Computed values

- ZnTaNO2 (I4/mcm): MACE-MPA-0+D3(BJ) (machine-learned potential) highest zone-center phonon frequency of the computed cell 961.3 cm^-1
- B2 AlRu (Pm-3m): GGA-PBEsol volume per atom 13 Å³ per atom; vs lab value: volume 13.39 Å³/atom (diffraction)
- orthorhombic Hf₇TiN₄ (Imm2, no. 44): r²SCAN formation enthalpy -1.3 eV/atom
- LaIn2 (Imma): HSE03 (remark: doubtful: the average over energy may be far from the value at the Fermi level itself, and can even change the other way) N(E) within ~0.4 eV of EF 0.583 states/eV per atom
- monoclinic ZnWO₄, -2% uniaxial strain along [010]: MACE-MPA-0+D3(BJ) (machine-learned potential) volume per atom 11 Å³ per atom; vs lab value: unstrained ZnWO4 (P2/c): volume 11.03 Å³/atom (diffraction)
- InB3N4 (P-43m): r²SCAN effective mass of electrons 0.82 m_e
- tetragonal Ba₂CuAuO₄ (P4/mmm, no. 123), -3% biaxial strain in the (100) plane, other dimensions held: GGA-PBEsol largest single-site spin moment (m_max) 0.000 Bohr magnetons, strain energy 17.73 meV/atom, average in-plane stress (tensile positive) -6.181 GPa
- orthorhombic Co₂PtNiAlSi (I2₁2₁2₁, no. 24): PET-OMAD-S (machine-learned potential) volume per atom 13 Å³ per atom
- trigonal Sr₂YS₃ (P3̄m1, no. 164): r²SCAN ab-plane electron-phonon resistivity at 300 K 28.38 micro-ohm cm, c-axis electron-phonon resistivity at 300 K 139.6 micro-ohm cm, λ 0.266, 300 K electron mean free path 8.192 nm
- tetragonal Rb₂HfBr₆ (I4/m, no. 87): PET-MAD-S 1.6 (machine-learned potential) formation enthalpy -2.0 eV/atom
- tetragonal CoPtSi₄ (P4/mmm, no. 123), at 9 GPa: LAK theoretical band gap Eg 0.0 eV
- HP1-SiS2 (P21/c): r2SCAN+D4 formation enthalpy -0.8 eV/atom; vs lab value: SiS2 (Ibam): formation enthalpy -250.6 kJ/mol (298 K)
- tetragonal CaMgIn (P4/nmm, no. 129), at 2 GPa: GGA-PBEsol N(E) within ~0.2 eV of EF 0.419 states/eV per atom
- orthorhombic GaSb₄P₂As₃ (Imm2, no. 44): r²SCAN density ρ 5.018 g cm⁻³, ⟨dNN⟩ 2.610 Å, a-axis lattice constant 3.918 Å, b 3.939 Å, c lattice constant 36.17 Å, average nearest-neighbor distance at the 4-coordinate Sb site 2.742 Å
- tetragonal Zr₈Fe₃Ni (P422, no. 89): MACE-MPA-0 (machine-learned potential) speed of sound (shear waves, polycrystal) 1.723 km s⁻¹, elastic Debye temperature θD 219.4 K
- rhombohedral MoCl₆ (R3̄, no. 148), at 8 GPa: HSE06 theoretical band gap Eg 1.3 eV